Simulation summary

AlCoGe [Pnma] / PET-OMat-S (machine-learned potential) / formation enthalpy: -0.32 eV atom⁻¹
ordered Sb2Se0.5Te2.5 [Imm2] / SevenNet-l3i5 (machine-learned potential) / formation enthalpy: -0.03 eV atom⁻¹
Hf3ZrC2Te2 [P3m1] / r2SCAN / formation enthalpy: -1.00 eV atom⁻¹
NaO7ScV2 [C2] / HSE06 / formation enthalpy: -2.79 eV atom⁻¹
O8SnTi2Zn2 [C2/m] / HSE06 / formation enthalpy: -2.29 eV atom⁻¹
Na2NbS4V [P-6m2] / HSE06 (remark: doubtful: it includes the strain energy of another functional's geometry) / formation enthalpy: -1.26 eV atom⁻¹
Cu2NBr [P-6m2] / AM05 (remark: doubtful: it includes the strain energy of another functional's geometry) / formation enthalpy: 0.73 eV atom⁻¹
B2CaO6Y [R-3] / WC (remark: doubtful: it includes the strain energy of another functional's geometry) / formation enthalpy: -2.78 eV atom⁻¹
NiPtRuTi [F-43m] / SOGGA / formation enthalpy: -0.22 eV atom⁻¹
Cl6Cs2KV [Fm-3m] / TM / formation enthalpy: -1.89 eV atom⁻¹
AgAuGa2La [P4/nmm] / MACE-MPA-0 (machine-learned potential) / formation enthalpy: -0.53 eV atom⁻¹
MgSe6Zn5 [R32] / LAK / formation enthalpy: -0.83 eV atom⁻¹
HgPb2Se4Sn [P2/m] / MS1 (remark: doubtful: it includes the strain energy of another functional's geometry) / formation enthalpy: -0.33 eV atom⁻¹
NbSnPtS6 [P3m1] / optPBE-vdW (remark: doubtful: it includes the strain energy of another functional's geometry) / formation enthalpy: -0.68 eV atom⁻¹
S3Se3Sn2Ti [R3] / PBEsol (remark: doubtful: it includes the strain energy of another functional's geometry) / formation enthalpy: -0.66 eV atom⁻¹
LaP2Ta [R-3m] / PET-MAD-S 1.6 (machine-learned potential) / formation enthalpy: -1.17 eV atom⁻¹
Br6CdSbTl [P312] / PET-OMAD-S (machine-learned potential) / formation enthalpy: -0.85 eV atom⁻¹
V2W7 [P-3m1] / HSE06 (remark: doubtful: it includes the strain energy of another functional's geometry) / formation enthalpy: -0.09 eV atom⁻¹
Nb2Se6Sn [C2/m] / r2SCAN+rVV10 / formation enthalpy: -0.76 eV atom⁻¹
Fe2Rh5Si [Pbam] / BEEF-vdW / formation enthalpy: -0.31 eV atom⁻¹
InGa3PBi3 [Pmm2] / r2SCAN / formation enthalpy: -0.07 eV atom⁻¹
AuCoS2 [P2/c] / r2SCAN / formation enthalpy: -0.40 eV atom⁻¹
Mg3Pb3Se2Te4 [Cm] / PBEsol / formation enthalpy: -0.56 eV atom⁻¹
Ti4AuZn3 [P4/mmm] / SevenNet-l3i5 (machine-learned potential) / formation enthalpy: -0.28 eV atom⁻¹
AlC2HfNb2 [P63/mmc] / PET-OMAD-S (machine-learned potential) / formation enthalpy: -0.73 eV atom⁻¹
Al3As6Ga4P [R3m] / SevenNet-0 (machine-learned potential) / formation enthalpy: -0.43 eV atom⁻¹
ZrSiO4 [I41/amd] / HSE06 / formation enthalpy: -3.34 eV atom⁻¹ [lab value: formation enthalpy -2034 kJ/mol]
AlNiTa6 [Pm-3] / PET-OMat-S (machine-learned potential) / formation enthalpy: -0.12 eV atom⁻¹
Ca3MgC6 [Pm] / PBEsol / formation enthalpy: -0.04 eV atom⁻¹
SrPd2GeP [I4mm] / LDA (remark: doubtful: it includes the strain energy of another functional's geometry) / formation enthalpy: -0.83 eV atom⁻¹
ordered InAs0.5Sb0.5 [P4/nmm], initial space group Pmmn / r2SCAN / formation enthalpy: -0.06 eV atom⁻¹
NaCaP [F-43m] / r2SCAN / formation enthalpy: -0.99 eV atom⁻¹